{"compound": "CuNaSe2", "space_group": "No. 58", "method": "r2SCANh", "ΔHf [eV/atom]": -0.61}
{"compound": "La4Sn2O", "space_group": "I4/mmm", "method": "r²SCAN", "mean imaginary relative permittivity ε″ due to interband transitions in the 800–2500 nm range": 20.2, "mean absorption cross section per unit volume of a small sphere in water at wavelengths from 700 to 1350 nm [μm² per μm³]": 6.6, "mean absorption cross section per unit volume of a small sphere in water at wavelengths from 400 to 700 nm [μm² per μm³]": 17.2}
{"compound": "BeHgSi2As4", "space_group": "I-4", "method": "HSE", "theoretical Eg^dir [eV]": 1.85, "theoretical band gap including spin-orbit coupling [eV]": 1.56}
{"compound": "UNa2TeO7", "space_group": "No. 74", "system": "temperature: 900, bands: hse06, carriers: electrons, doping: 19", "method": "AMSET without the carriers' screening of phonons (r2SCAN's bands fitted to HSE06's, with spin-orbit coupling)", "AMSET-calculated electron mobility μe at 900 K [cm²/(V s)]": 0.0, "electron drift mobility along the second-best axis at T = 900 K from AMSET [cm²/(V s)]": 0.0, "polar optical phonon (POP) fraction of intrinsic electron scattering at 900 K [%]": 96, "inverse electron lifetime due to polar phonons in the impurity-free crystal at 900 K [per ps]": 1844.1, "electron drift mobility μ computed using AMSET at a carrier density of 10¹⁹ cm⁻³ and 900 K [cm²/(V s)]": 0.0, "electrical conductivity at an electron concentration of 10¹⁹ cm⁻³ and 900 K (AMSET) [S/cm]": 1}
{"compound": "alpha-VNaO2", "method": "r2SCAN+U", "rigidity modulus [GPa]": 83, "E-modulus [GPa]": 205}
{"compound": "Al23B50", "space_group": "No. 2", "method": "r²SCAN", "K0 [GPa]": 195}
{"compound": "In2AgAsTe2", "space_group": "No. 119", "system": "temperature: 300", "method": "HSE", "HSE06 BTE lattice thermal conductivity κL in the best-conducting direction at 300 K [W/m-K]": 3.17, "isotropic average of κl at 300 K in the absence of isotopic disorder (HSE06 Boltzmann transport calculation) [W/m-K]": 2.70, "relative weight of the four-phonon channel in the scattering of phonons that carry heat, from HSE06-based Boltzmann transport at 300 K [%]": 24.0, "Λ50 at 300 K (phonon BTE, HSE06) [nm]": 35.6, "lattice thermal conductivity along the a axis at 300 K from the Boltzmann transport equation with HSE06 [W/m-K]": 3.17, "lattice thermal conductivity κb at 300 K from HSE06 BTE calculations [W/m-K]": 3.17}
{"compound": "Al2Y6O", "space_group": "No. 225", "method": "r²SCAN", "atomic volume [Å³/atom]": 24.3}
{"compound": "AgZnGaS3", "space_group": "Cm", "method": "r²SCAN", "K0 [GPa]": 71}
{"compound": "Fe5Mn24", "space_group": "No. 42", "method": "r²SCAN", "remark": "the magnetic order is undecided", "largest site-resolved magnetic moment [Bohr magnetons]": 3.49, "net magnetization [T]": 0.00, "absolute spin polarisation at the Fermi level [%]": 0.00}
{"compound": "Nb2CaBa3O9", "space_group": "No. 164", "observed": "static permittivity 43 (powder, microwave dielectric measurement)", "method": "r2SCANh", "static dielectric constant κ": 71.0}
{"compound": "Cs2Bi2ZnS5", "space_group": "Pnma", "method": "r2SCAN+rVV10", "K0 [GPa]": 35}
{"compound": "Na2AuSb", "space_group": "Cmcm", "system": "temperature: 600, bands: hse06, doping: 19", "method": "r2SCAN's bands fitted to HSE06's (with spin-orbit coupling)", "band gap Eg used in the calculation (HSE06 including spin–orbit interaction, overlap counted as negative) [eV]": 0.55}
{"compound": "Ga5Zr4", "space_group": "No. 139", "method": "r²SCAN", "λL (clean limit) [nm]": 65, "clean-limit coherence length (r2SCAN, with any SOC correction) [nm]": 744, "product λ⟨ω²⟩ of EPC constant and mean square phonon frequency in r2SCAN, with any SOC correction [meV²]": 141, "logarithmic moment ω_log of the Eliashberg spectral function at the r2SCAN level, after any spin-orbit correction [meV]": 15.3}
{"compound": "InLa3Te6", "space_group": "No. 36", "method": "AMSET without the carriers' screening of phonons (r2SCAN's bands fitted to HSE06's, with spin-orbit coupling)", "AMSET-calculated electron mobility μe at 900 K [cm²/(V s)]": 7, "AMSET power factor at 900 K and optimal electron doping [μW/(cm K²)]": 7.2, "AMSET-predicted Seebeck coefficient α at 900 K for 10¹⁹ cm⁻³ electron doping [μV K⁻¹]": -461, "peak dimensionless figure of merit for electron carriers at 900 K with an assumed phonon thermal conductivity κph": 0.54, "electron drift mobility along the second-best axis at T = 900 K from AMSET [cm²/(V s)]": 6, "inverse electron lifetime due to polar phonons in the impurity-free crystal at 900 K [per ps]": 297.8}
{"compound": "MoZrO5", "space_group": "No. 15", "method": "r2SCANh", "theoretical Eg^dir [eV]": 3.39, "theoretical band gap including spin-orbit coupling [eV]": 3.35, "ρ_calc [g/cm3]": 3.85, "signed distance to the hull of all other phases (positive above) [meV atom⁻¹]": 90}